Computed values

With r2SCAN+rVV10, we obtain for GeSb4S4 (P-3m1, #164) a volume of 25.6 A^3/atom. Calculations on Zn2InO4 (P2/m, #10) with r2SCAN yield a density of 5.80 g/cm^3, an energy relative to competing phases of 113 meV per atom, an atomization energy per atom of 3.87 eV per atom and a density of states at the Fermi level of 0.04 per eV per atom. Calculations on PdHfO4 (P2_1/c, #14) with r2SCAN yield a volume of 11.6 A^3/atom. Calculations on Cu2In2O5 (Pna21) with HSE06 yield a calculated smallest direct band-gap energy E_g,dir of 2.53 eV. Calculations on SrNiAg (P21/m) with r2SCAN yield a ΔH_f of -0.17 eV per atom. Calculations on Ti3BC (P2_1/m, #11) (non-spin-polarized) with r2SCAN yield a volume of 12.3 A^3/atom. Calculations on Ca2Ti5O12 (P-1, #2) with r2SCAN yield a ΔH_f of -3.31 eV per atom. With r2SCAN+U, we obtain for MnVO4 (Cm, #8) a shear modulus of 53 GPa and a Young's modulus E of 136 GPa. Calculations on AgFe4F14 (P-1, #2) with a test of r2SCAN+U's magnetic order (no splitting calculated) (remark: not an altermagnet) yield an average altermagnetic splitting ⟨ΔE⟩ from HSE06 of 0.000 eV. With r2SCAN, we obtain for LuScCr4Si4 (P2_1/m, #11) a ΔH_f of -0.41 eV per atom. Calculations on RuP3 (Pnma) with the learned potential PET-MAD, at its own relaxed structure and not DFT's yield a volume after relaxation with a machine learning potential of 15.82 A^3/atom, a MLIP formation energy (MLIP-relaxed structures) of -0.544 eV per atom and a MLIP energy above competing phases (MLIP-relaxed structures) of 56 meV per atom. Calculations on InNbO4 (Pnc2, #30) with r2SCAN yield a magnetic moment per atom of 0.00 μ_B/atom. Calculations on the (10-10) facet of V9GaSn2 (P-3c1, #165) with r2SCAN yield a surface energy of 1.79 J m-2. With r2SCAN, we obtain for Ti2Ni2In (P4/mbm) a shear modulus of 73 GPa and a Young's modulus E of 189 GPa. With r2SCAN, we obtain for Zn3O2 (P-4m2, #115) a density of 5.40 g/cm^3, an energy relative to competing phases of 174 meV per atom, an atomization energy per atom of 3.15 eV per atom and a density of states at the Fermi level of 0.04 per eV per atom. With r2SCAN+DMFT at 600 K, paramagnetic, we obtain for Nb4VN6 (P-6c2, #188) (double counting: following, bands: r2scan, kelvin: 600) a calculated paramagnetic-phase band gap from dynamical mean-field theory of 0.0 eV, a max. long-lived local moment m_z (DMFT, PM phase) of 1.18 Bohr magnetons and a largest single-axis instantaneous local moment from dynamical mean-field theory of 1.99 Bohr magnetons. With r2SCAN, we obtain for Co4NiRh (P-6, #174) a ΔH_f of 0.00 eV per atom. With diffusion Monte Carlo on cohesion (with LDA's fixed nodes, against r2SCAN+rVV10), we obtain for BaMgS2 (Pnma, #62) a diffusion Monte Carlo correction to the cohesive energy of -0.23 eV per atom. Calculations on NbWO5 (C2/c, #15) with r2SCAN+U yield a ΔH_f of -2.53 eV per atom. With r2SCAN+rVV10, we obtain for Si3BP5 (P63/mmc) a ΔH_f of 0.12 eV per atom. When MoB (phase not stated) is measured, the formation enthalpy is -21 kcal/mol (298 K). Calculations on beta-MoB (Cmcm, #63) (non-spin-polarized) with r2SCAN yield a ΔH_f of -0.51 eV per atom. Calculations on Mg3SiPN5 (P21) with r2SCAN+rVV10 yield a volume of 10.7 A^3/atom. Calculations on (CH3F)2(Cl2) (C2/m) with HSE06 yield a calculated smallest direct band-gap energy E_g,dir of 4.66 eV. As measured, FeS (P-62c) has a volume of 15.08 Å³/atom (294 K, diffraction). With r2SCAN, we obtain for FeS (P2/c, #13) a volume of 19.7 A^3/atom.